Simulation summary

compound; symmetry; case; theory; remark; result; experimental value
GeBi2Sb2Te7; P3m1; +1.5% biaxial strain in the (0001) plane; GLLB-SC; -; computed direct band gap 0.462 eV; -
Pd3Au3Al2 intermetallic; R-3m; -; MACE-MPA-0 (machine-learned potential); -; second-order elastic constant C44 24.99 GPa; -
europium bismuth tantalum oxide (EuBi2Ta2O9); Aea2; -; PBE+U; -; volume 14 Å3/atom; -
SbTaF8; C2/m; -; SevenNet-l3i5 (machine-learned potential); doubtful: it includes the strain energy of another functional's geometry; ΔE_f -2.7 eV per atom; -
Be; P63/mmc; -; DFT-PBEsol; -; incompressibility 124 GPa; bulk modulus 119 GPa (isothermal)
PtOTe; P3m1; -; r²SCAN+rVV10; -; volume 16 Å3/atom; -
bcc Fe; Im-3m; -; DFT-PBE; -; net magnetic moment μ 2.2 Bohr magnetons per atom; saturation moment per atom 2.2 μB (bcc)
tin titanium oxide (SnTi3O8); P3m1; -; DFT-PBE; -; volume 26 Å3/atom; -
Mg4GeSiO8; P3m1; +1.6% uniaxial strain along [0001]; DFT-r2SCAN; doubtful: the differences between the cells may be largely numerical noise or rounding; electron band mass 0.43 mₑ; -
PbSiO4; P21; -; DFT-PBE; -; electron band mass 0.67 mₑ; -
HfPtSi; F-43m; -; MACE-MPA-0 (machine-learned potential); -; softest optical mode frequency at q = 0 (negative if unstable) 174.1 cm⁻¹; -
stishovite (SiO2); P42/mnm; -3.6% uniaxial strain along [110], other dimensions held; GW (G0W0 from LDA); -; computed bandgap 8.5 eV; unstrained SiO2 (P42/mnm): optical gap 8.75 eV (single crystal, 290 K, optical absorption threshold)
MgSnN2; R3m; +3% biaxial strain in the (11-20) plane; HSEsol; -; computed bandgap 0.4 eV; unstrained MgSnN2 (alloy, Fm-3m): band gap 2.3 eV
titanium nickel gallium phosphide (Ti2Ni2GaP); R3m; -; PET-OMat-S+D3(BJ) (machine-learned potential); -; softest optical mode frequency at q = 0 (negative if unstable) 139.4 cm⁻¹; -
niobium titanium tantalum oxide (Nb2TiTaO8); Cm; -; DFT-PBEsol; -; volume 13 Å3/atom; -
CaBi2 intermetallic; Cmcm; -; WC; doubtful: it includes the strain energy of another functional's geometry; ΔE_f -0.6 eV per atom; -